DFT results

compound	space group	system	functional	remark	result	lab value
Zn2Au2Sr	Cmme	gallium-on-zinc substitution (Ga(Zn)) (4-fold site), 1 in 12	MACE-MPA-0 (machine-learned potential)	-	substitution energy E_sub -0.21 eV	-
BaCo2B2	I4/mmm	neutral B vacancy, 25-atom cell, from the pure elements	PET-OMat-S (machine-learned potential)	-	ΔE_f 1.94 eV	-
TeAsCl	-	2D form	DFT-HSE06	-	theoretical maximum bandgap in the neighbourhood of the Fermi energy 2.465 eV; theoretical occupied-unoccupied gap 2.465 eV	-
SnPb3MgS5	Cm	neutral native lead interstitial (Pb(i)), 30-atom cell, from the pure elements	DFT-PBEsol	-	ΔE_f 2.51 eV	-
AuRb4Br3	Cmmm	-	DFT-HSE06	-	theoretical maximum bandgap in the neighbourhood of the Fermi energy 3.925 eV; theoretical occupied-unoccupied gap 3.925 eV	-
Ti3Zr3GeSi2	P-62m	(10-10)-oriented surface, 18.2 Å film	DFT-HSE06	-	DOS within ~0.2 eV of E_F 0.551 states/eV per atom	-
In2CrSe2S2	Imma	-	DFT-PBEsol	-	DOS within ~0.4 eV of E_F 0.343 states/eV per atom; spin polarization near the Fermi level -8.46 %; largest atomic spin magnetic moment 2.824 μ_B; energy of mixing ΔE_mix (reference states: CrIn2Se4 and CrIn2S4, both in space group Imma) -0.800 meV per atom	-
SnSeO5	C2/c	-	r2SCAN-L	-	absorption edge at α = 10 μm⁻¹ 3.903 eV; optical reflectivity at a wavelength of 589 nm 10.43 %; 589 nm refractive index 1.954; optical extinction coefficient at a wavelength of 589 nm 0.000; 193 nm refractive index 1.930; optical extinction coefficient at a wavelength of 193 nm 0.649	-
ZnAgAu2	P4/mmm	(110)-oriented surface, 8.3 Å film	DFT-r2SCAN	doubtful	DOS within ~0.2 eV of E_F 0.292 states/eV per atom	-
InRuO4	P2/c	(001)-oriented surface, 10.4 Å film	DFT-PBEsol	not the ground state; doubtful	specific surface energy 1.19 J/m^2	-
Ni3Si	I4/mmm	-	DFT-r2SCAN	-	average volume per atom 10.4 Å3/atom	-
wolframite-type VFeO4	P2/c	(001)-oriented surface, 9.5 Å film	HISS	not the ground state	electron affinity 5.27 eV	-
thortveitite (Sc2Si2O7)	C2/m	tantalum-on-scandium substitution (Ta(Sc)), 1 in 6	r2SCAN+rVV10	doubtful: it includes the strain energy of another functional's geometry	substitution energy E_sub 5.55 eV	-
InCu3	C2/m	aluminum-on-indium substitution (Al(In)), 1 in 8	DFT-r2SCAN	-	substitution energy E_sub -0.75 eV	-
ZnSr2PAs	Cmc2_1	(110)-oriented surface, 12.2 Å film	HISS	-	electron affinity 1.65 eV	-
Pt3Ti2S5Se5	P3m1	neutral missing sulfur atom (v(S)) (site 2 of 5), 45-atom cell	GFN1-xTB (tight binding)	-	DOS within ~0.4 eV of E_F 0.865 states/eV per atom	-
pyrite-type GeN2	-	-	DSH	-	theoretical maximum bandgap in the neighbourhood of the Fermi energy 4.123 eV; theoretical occupied-unoccupied gap 4.123 eV	-
ZnLiKO2	C2/m	cadmium-on-zinc substitution (Cd(Zn)), 1 in 6	DFT-HSE06	doubtful: it includes the strain energy of another functional's geometry	substitution energy E_sub 1.38 eV	-
GaAl3P4S12Se4	P1	-	DFT-PBEsol	-	E_f -0.49 eV atom⁻¹	-
huanzalaite (WMgO4)	-	phosphorus-on-oxygen substitution (P(O)) (next to 1 W), 1 in 16	PBEsol+SOC	doubtful	theoretical maximum bandgap in the neighbourhood of the Fermi energy 0.963 eV	WMgO4 (P2/c): optical gap = 4.17 eV (at an unstated temperature, by ultraviolet–visible spectroscopy, on a sample made by solid-state reaction)
KRbTeF6	P3	neutral copper at an interstitial site (Cu(i)), 27-atom cell	DFT-PBEsol	-	theoretical maximum bandgap in the neighbourhood of the Fermi energy 1.782 eV; theoretical occupied-unoccupied gap 0.634 eV	-
Zn4Mg2S3Se3	Pm	neutral missing selenium atom (v(Se)) (site 2 of 3), 24-atom cell, from the pure elements	optB88-vdW	doubtful: it includes the strain energy of another functional's geometry	ΔE_f 3.64 eV	-
MAX-phase GaV2C	-	lithium-on-vanadium substitution (Li(V)), 1 in 16	r2SCAN+rVV10	-	DOS within ~0.4 eV of E_F 0.525 states/eV per atom	-
Au4RhY5	P4/mmm	(110)-oriented surface, 5.0 Å film	DFT-PBEsol	-	theoretical bandgap energy 0.00 eV	-